{"compound": "K2PdCl4", "space_group": "P4/mmm", "system": "+0.75% biaxial strain in the (001) plane", "method": "rev-vdW-DF2", "lowest Γ-point phonon frequency excluding acoustic modes (imaginary reported as negative) [cm⁻¹]": 82.87}
{"compound": "Sn₈S₂Se₃Te₃", "space_group": "Pmm2, No. 25", "system": "(010) in-plane biaxial strain of +2%, no out-of-plane cell relaxation", "method": "GGA-PBE", "ΔE vs. the undeformed cell [meV/atom]": 5.318, "direction-averaged in-plane stress σ_ip (positive for tension) [GPa]": 1.380}
{"compound": "Sn₂CSi₅", "space_group": "Cmm2, No. 35", "system": "ε_[100] = -3%, uniaxial", "method": "GGA-PBEsol", "uniaxial stress σ (positive in tension) [GPa]": -2.235}
{"compound": "beta-SbO2", "space_group": "C2/c", "method": "GGA-PBEsol", "smallest separation between any antimony atom and another atom [angstrom]": 1.979}
{"compound": "IrCu", "space_group": "P-6m2, No. 187", "method": "SevenNet-0 (machine-learned potential)", "Hill shear modulus [GPa]": 68.38, "Hill-averaged Young's modulus [GPa]": 188.7, "elastic stiffness constant C11 [GPa]": 405.0, "elastic stiffness constant C12 [GPa]": 272.7, "elastic stiffness constant C13 [GPa]": 177.2, "elastic stiffness constant C33 [GPa]": 337.8}
{"compound": "KBaInP2", "space_group": "P-4m2", "method": "GGA-PBEsol", "theoretical density [g/cc]": 3.125, "mean nearest-neighbor separation [angstrom]": 3.022, "length of lattice vector a [angstrom]": 5.013, "length of lattice vector c [angstrom]": 7.470, "mean bond length between the K site and its 6 nearest neighbours [angstrom]": 3.463}
{"compound": "CrSSe", "space_group": "P3m1", "system": "-4.5% biaxial strain in the (0001) plane", "method": "DFT-LDA", "net magnetization [μB/atom]": 0.69}
{"compound": "MgCd₂Zn₂O₅", "space_group": "R3m, No. 160", "method": "GGA-PBE", "formation enthalpy [eV per atom]": -1.43}
{"compound": "Fe₂Pt₃Ni₃", "space_group": "P4mm, No. 99", "system": "ε_[001] = +1%, uniaxial", "method": "revTPSS", "net magnetization [μB/atom]": 1.17}
{"compound": "zinc-blende GaAs", "space_group": "F-43m", "system": "+4.5% shear strain between [110] and [001]", "method": "GGA-PBEsol", "lowest Γ-point phonon frequency excluding acoustic modes (imaginary reported as negative) [cm⁻¹]": 261.2}
{"compound": "cubic perovskite BaSnO₃", "method": "LAK", "V/N [A^3/atom]": 14.4, "measured": "volume = 13.87 Å³/atom (diffraction)"}
{"compound": "PbMg₃S₄", "space_group": "R3m, No. 160", "system": "under an applied pressure of 4.5 GPa", "method": "GGA-PBEsol", "dilatation ΔV/V [%]": -7.418}
{"compound": "Se", "space_group": "P3₁21, No. 152", "method": "r²SCAN", "remark": "doubtful: it relaxed to a cell whose proportions differ from the given one's by over 8%", "V/N [A^3/atom]": 28.8, "measured": "volume = 27.26 Å³/atom (diffraction)"}
{"compound": "TiSi", "space_group": "Cmmm, No. 65", "system": "ε_[001] = +1%, uniaxial", "method": "GGA-PBE", "DOS within ~0.2 eV of E_F [states/eV per atom]": 0.562, "mean magnitude of the group velocity on the Fermi surface [10⁵ m/s]": 4.687}
{"compound": "MgGeN2", "space_group": "P3m1", "method": "HSEsol", "calculated band gap [eV]": 1.37, "measured": "MgGeN2 (Pna21): band gap = 4.28 eV (film, optical transmittance)"}
{"compound": "B₅P₃Sb₂", "space_group": "R3m, No. 160", "method": "PET-OMAD-S (machine-learned potential)", "elastic stiffness constant C44 [GPa]": 82.99, "Hill-averaged Poisson ratio": 0.213, "calculated Vickers hardness (empirical relation) [GPa]": 14.40, "longitudinal acoustic velocity (polycrystalline average) [km/s]": 7.503, "aggregate shear-wave velocity V_S [km/s]": 4.530, "Debye temperature Θ_D from the average sound velocity [K]": 619.3}
{"compound": "WMoS4", "system": "sheet", "method": "PBE0", "calculated band gap [eV]": 2.94}
{"compound": "ordered Ge₀.₅Sn₀.₅O₂", "space_group": "Cmmm, No. 65", "method": "SevenNet-l3i5 (machine-learned potential)", "remark": "without LO-TO splitting", "highest optical phonon frequency at Γ [cm⁻¹]": 751}
{"compound": "KRbSn2O3", "space_group": "R-3m", "system": "+1.6% biaxial strain in the (0001) plane, other dimensions held", "method": "PBE+D3(BJ)", "ΔE vs. the undeformed cell [meV/atom]": 3.403, "direction-averaged in-plane stress σ_ip (positive for tension) [GPa]": 1.435}
{"compound": "wurtzite HgSe", "system": "using the CdSe cell parameters", "method": "GGA-PBEsol", "bulk modulus B [GPa]": 61, "measured": "unstrained HgSe (zincblende, F-43m): bulk modulus = 50 GPa"}
{"compound": "SrAl₂HfO₆", "space_group": "P4/mmm, No. 123", "system": "under an applied pressure of 15 GPa", "method": "GGA-PBEsol", "dilatation ΔV/V [%]": -6.127}
{"compound": "LiScCoH₅", "space_group": "P4/nmm, No. 129", "method": "PET-OMat-S (machine-learned potential)", "V/N [A^3/atom]": 8.3}
{"compound": "FePtB", "space_group": "Ima2", "method": "MACE-MPA-0 (machine-learned potential)", "remark": "without LO-TO splitting", "highest optical phonon frequency at Γ [cm⁻¹]": 433}
{"compound": "Pt₃SeS₅", "space_group": "P3m1, No. 156", "method": "DFT-LDA", "DOS within ~0.2 eV of E_F [states/eV per atom]": 0.073}
{"compound": "Nb2Sn2S6TeSe", "space_group": "P3m1", "method": "rVV10", "DOS within ~0.4 eV of E_F [states/eV per atom]": 0.392}
{"compound": "HfO2", "space_group": "P42/nmc", "method": "WC", "remark": "doubtful: it includes the strain energy of another functional's geometry", "formation enthalpy [eV per atom]": -3.60, "measured": "HfO2 (P21/c): formation enthalpy = -1145 kJ/mol (298 K, Barin thermochemical tables)"}
{"compound": "Pb₂ZrTiO₆", "space_group": "I4mm, No. 107", "system": "(100)-plane biaxial strain: -1%", "method": "GGA-PBEsol", "length of lattice vector c [angstrom]": 8.215, "theoretical density [g/cc]": 8.192, "mean nearest-neighbor separation [angstrom]": 2.052, "smallest first-neighbour distance of titanium [angstrom]": 1.833, "longest Ti bond length in the first coordination shell [angstrom]": 2.141, "out-of-plane strain normal to (100) [%]": 0.742}
{"compound": "FeCoNi", "space_group": "I4mm, No. 107", "method": "DFT-LDA", "net magnetization [μB/atom]": 1.61, "measured": "Fe0.333Co0.333Ni0.333 (alloy, Fm-3m): saturation moment per atom = 1.702 μB (5 K, SQUID magnetometry)"}
{"compound": "CuCo₄AlSe₈", "space_group": "F-43m, No. 216", "system": "ε_[111] = -1%, uniaxial", "method": "GGA-PBE", "remark": "doubtful: the gap is so narrow that the bands may be inverted", "CBM effective mass [m0]": 0.46}
{"compound": "Ac₂ZnSn", "space_group": "Fm-3m, No. 225", "system": "(001)-plane biaxial strain: +1%", "method": "MACE-MPA-0 (machine-learned potential)", "lowest Γ-point phonon frequency excluding acoustic modes (imaginary reported as negative) [cm⁻¹]": 67.52}
{"compound": "Sn₆O", "space_group": "P-31c, No. 163", "method": "GGA-PBEsol", "theoretical density [g/cc]": 7.465, "mean nearest-neighbor separation [angstrom]": 2.485, "length of lattice vector a [angstrom]": 5.897, "length of lattice vector c [angstrom]": 10.76, "mean radius of the first coordination shell around the tin site [angstrom]": 2.485}
{"compound": "SrCa2F6", "space_group": "I4/mmm", "method": "PET-MAD-S 1.6 (machine-learned potential)", "bulk modulus B [GPa]": 81}